Simulation summary

With DFT-HSE06, we obtain for rock salt BaPo a computed electronic band gap of 2.1 eV. Calculations on stannite CdCu2GeS4 with DFT-HSE06 yield a computed electronic band gap of 1.6 eV. Experimentally, CdCu2GeS4 (orthorhombic, Pmn21) has a band gap of 2.05 eV. With M06-2X, we obtain for In2Al10P4Bi3As5 (space group P1) a computed electronic band gap of 3.2 eV. Calculations on the (1 1 0) facet of fluorite-type HgF2 (9.8 Å thin film) with DFT-HSE06 yield a computed electronic band gap of 2.9 eV. With DFT-HSE06, we obtain for the (0 1 0) facet of ordered Ga0.4Al0.6N (space group C2/m) (8.2 Å thin film) a computed electronic band gap of 3.4 eV. Experimentally, Ga0.4Al0.6N (alloy, wurtzite, P63mc) has a band gap of 4.72 eV (film, 295 K, optical transmission). Calculations on the (0 0 1) facet of PtZrSi2 (space group Cmcm) (5.9 Å thin film) with DFT-HSE06 yield a computed electronic band gap of 0.0 eV. With rev-vdW-DF2, we obtain for MoPbCaO5 (space group Imm2) a computed electronic band gap of 2.3 eV. With DFT-HSE06, we obtain for the (1 0 1) facet of Al4AuPd (space group P4/mmm) (3.4 Å thin film) a computed electronic band gap of 0.0 eV. Calculations on the (100) surface of Sc2Pd2Ga (space group Immm) (8.5 Å film) with DFT-HSE06 yield a computed electronic band gap of 0.0 eV. With rMS-RPBEl, we obtain for the (10-10) facet of RhIrTa (space group P63/mmc) (3.8 Å thin film) a computed electronic band gap of 0.0 eV. With HISS, we obtain for the (1 0 0) facet of InLiS2 (space group Pna21) (10.3 Å thin film) a computed electronic band gap of 3.3 eV. Experimentally, bulk InLiS2 (orthorhombic, Pna21) has a band gap of 3.57 eV (direct). Calculations on the (100) surface of SmSF (space group P4/nmm) (3.9 Å film) with DFT-HSE06 (remark: doubtful) yield a computed electronic band gap of 2.4 eV. In experiments on bulk SmSF (P4/nmm), the band gap is 2.53 eV (optical absorption edge).